DFT results

HSE06 predicts that Y3InN4 (space group Cmmm) (remark: doubtful: it includes the strain energy of another functional's geometry) has an energy relative to the C2/m ordering with 42% unlike pairs of 2.446 meV atom⁻¹. PBE gives NiO6Sr2Te (space group No. 124) (remark: not the ground state) an average DOS within approximately ±0.4 eV of the Fermi level of 0.265 states/eV per atom, a spin polarization around the Fermi energy of -50.70 %, a largest on-site spin moment of 1.232 Bohr magnetons and an energy difference ΔE with respect to the I4/m ordered configuration of 86.72 meV atom⁻¹. PBE+D3(BJ) predicts that SbTaAs2Br2 (space group P3m1) (at 4 GPa) has an a-axis length of 3.478 Å, a unit-cell parameter c of 12.70 Å, a density of 7.646 g/cm^3, a mean distance to the closest neighbouring atom of 2.697 Å and an average first-shell bond length around the Br site of 3.184 Å. Measurements on unstrained BiIO (P4/nmm) find a smallest direct gap of 1.94 eV (298 K, optical absorption). r²SCAN+D3(BJ) gives tetragonal BiIO ((001) in-plane biaxial strain of +0.8%) a theoretical minimum direct band gap of 2.097 eV. Experiment gives MnPtSb (half-Heusler, F-43m) an ordered moment of 4.02 μB (for Mn, spin moment only, XMCD sum rules). revTPSS predicts that MnPtSb (space group P42/mmc) has an average DOS within approximately ±0.2 eV of the Fermi level of 0.449 states/eV per atom, a spin polarization around the Fermi energy of -10.72 % and a largest on-site spin moment of 4.128 Bohr magnetons. PBE predicts that ordered SnS0.75Se0.25 (space group No. 44) (remark: doubtful: the gap is so narrow that the bands may be inverted) has a me* of 0.20 mₑ. PBEsol gives CrNaO2 (space group No. 166) (remark: doubtful) an average DOS within approximately ±0.2 eV of the Fermi level of 0.151 states/eV per atom and a spin polarization around the Fermi energy of 78.13 %. PET-OMat-S+D3(BJ) (machine-learned potential) predicts that ClNPbZn (space group No. 156) has a formation enthalpy of -0.3 eV/atom. Stillinger-Weber (force field) predicts that ordered Cd0.5Zn0.5Se0.5Te0.5 (space group No. 156) (-4.5% strain applied along the [1-100] axis) has a cell volume per atom of 28 Å3/atom. mBJ predicts that orthorhombic N2SiZn (space group No. 33) has a me* of 0.36 mₑ. r2SCAN predicts that Zn2SeTe (space group R3m) (+1% uniaxial strain along [0001]) has an average transverse strain of -0.252 %. optB86b-vdW gives N6NbTa5 (space group No. 189) (remark: doubtful: it includes the strain energy of another functional's geometry) a formation enthalpy of -1.4 eV/atom. optB88-vdW predicts that ordered BaZr0.5Ti0.5O3 (space group No. 123) (sheared by +2.4% between the [100] and [001] axes) has a direction-averaged hole mass mh (harmonic mean) of 1.315 mₑ. rigid-ion Morse (force field) predicts that ordered Ba0.5Sr0.5TiO3 (space group No. 107) ((100) in-plane biaxial strain of -2%) (remark: doubtful) has an energy relative to the unstrained structure of 11.42 meV atom⁻¹ and an avg. in-plane stress (+ = tension) of -7.552 GPa. PBEsol predicts that Cu4Ge4LaLi (space group No. 99) has a theoretical bandgap energy of 0.0 eV. PW91 predicts that AgF6Si (space group No. 2) has an average DOS within approximately ±0.2 eV of the Fermi level of 0.673 states/eV per atom. PBE gives AlSSeTl (space group No. 123) a density of 6.131 g/cm^3, a mean distance to the closest neighbouring atom of 2.797 Å, an a-axis length of 3.956 Å, a unit-cell parameter c of 5.925 Å and an average distance from the Al site to its 6 nearest neighbors of 2.852 Å. SevenNet-l3i5 (machine-learned potential) predicts that CsSrWNbO6 (space group F-43m) (remark: without LO-TO splitting) has a highest phonon wavenumber at q = 0 (without LO–TO splitting) of 594 cm^-1. r²SCAN+D3(BJ) predicts that MoS4Sn (space group No. 8) has a cell volume per atom of 20 Å3/atom. LDA predicts that rock-salt IK has a direction-averaged hole mass mh (harmonic mean) of 0.841 mₑ. Measurements on unstrained O6PbSb2 (P-31m) find a volume of 14.49 Å³/atom (diffraction). PBEsol predicts that rosiaite (O6PbSb2) ((10-10) in-plane biaxial strain of +2.4%) has a cell volume per atom of 15 Å3/atom. Experiment gives unstrained Mo3Te3Tl (P63/m) a = 9.428, c = 4.583 Å. PBEsol gives Mo3Te3Tl (space group No. 176) (+1.5% strain applied along the [11-20] axis) a unit-cell parameter c of 4.555 Å, a density of 8.276 g/cm^3, a mean distance to the closest neighbouring atom of 2.832 Å, a shortest Mo nearest-neighbour distance of 2.639 Å, a maximum distance from Mo to its first-shell neighbors of 2.847 Å and an average transverse strain of -0.345 %. PBEsol gives Hf2MoN4Zr (space group No. 156) (+1.6% strain applied along the [11-20] axis) an average DOS within approximately ±0.2 eV of the Fermi level of 0.383 states/eV per atom, an energy relative to the unstrained structure of 2.837 meV atom⁻¹ and a uniaxial normal stress (compression negative) of 5.532 GPa. rVV10 gives As2B3GaN2 (space group No. 25) an a-axis length of 3.184 Å, a unit-cell edge length b of 6.660 Å, a unit-cell parameter c of 5.540 Å, a density of 3.958 g/cm^3 and a mean distance to the closest neighbouring atom of 1.646 Å.